Computed values

Crystal & Space group & System & Method & Remark & Result & observed \\
\hline
orthorhombic MgCdHg$_{2}$S$_{4}$ & Pmm2 & - & r²SCAN & - & density 5.528 g/cm³; mean distance to the nearest neighbour 2.503 Å; lattice constant a 4.154 Å; lattice constant b 8.300 Å; lattice constant c 5.803 Å; mean distance from the S site to its 4 nearest neighbours 2.534 Å & - \\
trigonal TiPtSe$_{2}$Te$_{2}$ & P$\bar{3}$m1 & - & r²SCAN+rVV10 & - & density 7.485 g/cm³; mean distance to the nearest neighbour 2.642 Å; lattice constant a 3.752 Å; lattice constant c 11.94 Å; mean distance from the Ti site to its 6 nearest neighbours 2.763 Å & - \\
orthorhombic TiTaMoCo & Imm2 & - & r²SCAN & - & density 10.40 g/cm³; mean distance to the nearest neighbour 2.669 Å; lattice constant a 3.158 Å; lattice constant b 4.337 Å; lattice constant c 8.948 Å; mean distance from the Ta site to its 14 nearest neighbours 2.893 Å & - \\
orthorhombic Au$_{3}$Cd$_{4}$ & Immm & - & r²SCAN & - & density 12.79 g/cm³; mean distance to the nearest neighbour 2.913 Å; lattice constant a 3.544 Å; lattice constant b 3.546 Å; lattice constant c 21.49 Å; mean distance from the Cd site to its 12 nearest neighbours 3.065 Å & - \\
monoclinic Y$_{2}$NiCd & P2$_{1}$/m & - & r²SCAN & - & density 6.213 g/cm³; mean distance to the nearest neighbour 2.850 Å; lattice constant a 6.170 Å; lattice constant b 4.494 Å; lattice constant c 7.207 Å; β of the conventional cell 111.1 ° & - \\
rhombohedral Sn$_{3}$Zn$_{4}$S$_{3}$Se$_{4}$ & R3m & - & GGA-PBEsol & - & density 5.302 g/cm³; mean distance to the nearest neighbour 2.511 Å; lattice constant a 3.897 Å; lattice constant c 73.57 Å; mean distance from the Zn site to its 6 nearest neighbours 2.853 Å & - \\
tetragonal KBe$_{4}$As$_{3}$ & P4/mmm & - & GGA-PBEsol & - & density 3.647 g/cm³; mean distance to the nearest neighbour 2.411 Å; lattice constant a 3.742 Å; lattice constant c 9.751 Å; mean distance from the K site to its 20 nearest neighbours 3.672 Å & - \\
D022 VAl$_{3}$ & - & - & GGA-PBEsol & - & density 3.797 g/cm³; mean distance to the nearest neighbour 2.644 Å; lattice constant a 3.739 Å; lattice constant c 8.249 Å; mean distance from the Al site to its 12 nearest neighbours 2.737 Å & a = 3.78, c = 8.321 Å (diffraction) \\
hexagonal LiSe & P6$_{3}$/mmc & - & GGA-PBEsol & - & density 3.809 g/cm³; mean distance to the nearest neighbour 2.577 Å; lattice constant a 4.155 Å; lattice constant c 10.02 Å; mean distance from the Se site to its first shell of neighbours 2.448 Å & - \\
orthorhombic GaAlTe$_{3}$ & Cmc2$_{1}$ & - & r²SCAN+D3(BJ) & - & density 5.442 g/cm³; mean distance to the nearest neighbour 2.633 Å; lattice constant a 4.107 Å; lattice constant b 21.19 Å; lattice constant c 6.724 Å; mean distance from the Te site to its first shell of neighbours 2.738 Å & - \\
monoclinic Ag$_{2}$TaPO$_{6}$ & C2/m & - & HSE & - & density 6.281 g/cm³; mean distance to the nearest neighbour 1.763 Å; lattice constant a 13.13 Å; lattice constant b 6.493 Å; lattice constant c 6.510 Å; β of the conventional cell 93.67 ° & - \\
monoclinic Sr$_{2}$Mn$_{2}$CP$_{2}$ & C2/m & - & r²SCAN & - & density 4.802 g/cm³; mean distance to the nearest neighbour 2.197 Å; lattice constant a 10.83 Å; lattice constant b 3.859 Å; lattice constant c 7.117 Å; β of the conventional cell 123.4 ° & - \\
tetragonal MnTe & I4/m & - & r²SCAN & - & density 5.611 g/cm³; mean distance to the nearest neighbour 2.823 Å; lattice constant a 10.33 Å; lattice constant c 4.054 Å; mean distance from the Mn site to its 7 nearest neighbours 2.898 Å & MnTe (hexagonal, P63/mmc): density = 6 g/cm³ (298 K) \\
monoclinic C$_{6}$H$_{4}$INO & P2$_{1}$ & - & rVV10 & - & density 2.391 g/cm³; mean distance to the nearest neighbour 1.240 Å; lattice constant a 7.812 Å; lattice constant b 3.991 Å; lattice constant c 11.05 Å; β of the conventional cell 110.0 ° & - \\
chalcopyrite LiInSe$_{2}$ & I$\bar{4}$2d & - & HSE & - & density 4.417 g/cm³; mean distance to the nearest neighbour 2.566 Å; lattice constant a 5.990 Å; lattice constant c 11.72 Å; mean distance from the In site to its 4 nearest neighbours 2.594 Å & a = 5.807, c = 11.81 Å (powder); LiInSe2 (orthorhombic, Pna21): density = 4.47 g/cm³ \\
monoclinic VNi$_{2}$Ga & P2$_{1}$/m & - & r²SCAN & - & density 8.319 g/cm³; mean distance to the nearest neighbour 2.456 Å; lattice constant a 5.228 Å; lattice constant b 3.534 Å; lattice constant c 5.567 Å; β of the conventional cell 112.5 ° & - \\
hexagonal Hf$_{2}$InP & P6$_{3}$/mmc & - & r²SCAN & - & density 10.19 g/cm³; mean distance to the nearest neighbour 2.655 Å; lattice constant a 3.547 Å; lattice constant c 15.04 Å; mean distance from the P site to its 6 nearest neighbours 2.512 Å & - \\
trigonal Ba$_{2}$GaFe$_{3}$O$_{8}$ & P3 & - & HSE & not the ground state & density 4.611 g/cm³; mean distance to the nearest neighbour 1.991 Å; lattice constant a 5.406 Å; lattice constant c 9.105 Å; mean distance from the Fe site to its 4 nearest neighbours 1.864 Å & - \\
hexagonal Ne & P6$_{3}$/mmc & - & r²SCAN+D3(BJ) & doubtful & density 2.106 g/cm³; mean distance to the nearest neighbour 2.821 Å; lattice constant a 2.821 Å; lattice constant c 4.618 Å; mean distance from the Ne site to its 12 nearest neighbours 2.823 Å & Ne (solid, Fm-3m): density = 1.51 g/cm³ (solid) \\
AgHg2InSe4 & C2 & - & r²SCAN & - & density 6.757 g/cm³; mean distance to the nearest neighbour 2.636 Å & - \\
hexagonal MoWS$_{2}$Te$_{2}$ & P$\bar{6}$m2 & - & rev-vdW-DF2 & - & density 7.765 g/cm³; mean distance to the nearest neighbour 2.579 Å; lattice constant a 3.335 Å; lattice constant c 13.30 Å; mean distance from the W site to its 6 nearest neighbours 2.455 Å & - \\
triclinic Cu$_{2}$CdSnTe$_{4}$ & P1 & - & r²SCAN & - & density 5.939 g/cm³; mean distance to the nearest neighbour 2.626 Å; lattice constant a 7.606 Å; lattice constant b 7.633 Å; lattice constant c 8.852 Å & Cu2CdSnTe4 (monoclinic): density = 6.14 g/cm³ \\
tetragonal ZnZr$_{4}$In$_{5}$ & P4/mmm & - & r²SCAN & - & density 7.761 g/cm³; mean distance to the nearest neighbour 3.059 Å; lattice constant a 3.209 Å; lattice constant c 20.87 Å; mean distance from the Zn site to its 12 nearest neighbours 3.007 Å & - \\
orthorhombic SrCa$_{3}$SiGe & Pmc2$_{1}$ & - & r²SCAN & - & density 2.929 g/cm³; mean distance to the nearest neighbour 3.059 Å & - \\
trigonal WSe$_{2}$ & P$\bar{3}$m1 & at p = 8 GPa & r²SCAN+rVV10 & - & density 10.22 g/cm³; mean distance to the nearest neighbour 2.522 Å; shortest distance from W to another atom 2.522 Å & WSe2 (hexagonal, P63/mmc) at ambient pressure: density = 9 g/cm³ \\
CrFe3S6 & R-3 & - & GGA-PBEsol & - & density 4.882 g/cm³; mean distance to the nearest neighbour 2.229 Å; lattice constant a 5.801 Å; lattice constant c 14.42 Å; mean distance from the Fe site to its 6 nearest neighbours 2.250 Å & - \\
Cd2NF & I41/amd & - & r²SCAN & - & density 7.268 g/cm³; mean distance to the nearest neighbour 2.348 Å; lattice constant a 4.636 Å; mean distance from the Cd site to its 5 nearest neighbours 2.352 Å & - \\
monoclinic ordered AlSb$_{0.6}$As$_{0.4}$ & C2 & - & r²SCAN & - & density 4.045 g/cm³; mean distance to the nearest neighbour 2.532 Å; lattice constant a 13.34 Å; lattice constant b 5.979 Å; lattice constant c 9.440 Å; β of the conventional cell 134.9 ° & - \\
monoclinic Cd$_{2}$SnS$_{3}$ & C2/m & ordered variant in C2/m & r²SCAN & - & density 5.608 g/cm³; mean distance to the nearest neighbour 2.724 Å; lattice constant a 6.823 Å; lattice constant b 11.87 Å; lattice constant c 6.816 Å; β of the conventional cell 109.3 ° & - \\
Mo2TiSiC4 & P3m1 & - & r²SCAN & - & density 5.376 g/cm³; mean distance to the nearest neighbour 1.949 Å; lattice constant a 3.210 Å; lattice constant c 10.93 Å; mean distance from the Mo site to its 4 nearest neighbours 2.024 Å & - \\
tetragonal BaY$_{2}$S$_{2}$ & I4/mmm & - & r²SCAN & - & density 4.308 g/cm³; mean distance to the nearest neighbour 2.965 Å; lattice constant a 5.067 Å; lattice constant c 11.39 Å; mean distance from the S site to its 4 nearest neighbours 2.753 Å & - \\
Hg3Sn2S2Te3 & R3m & - & r²SCAN & - & density 8.067 g/cm³; mean distance to the nearest neighbour 2.930 Å; lattice constant a 4.224 Å; lattice constant c 51.40 Å; mean distance from the Hg site to its 6 nearest neighbours 2.971 Å & - \\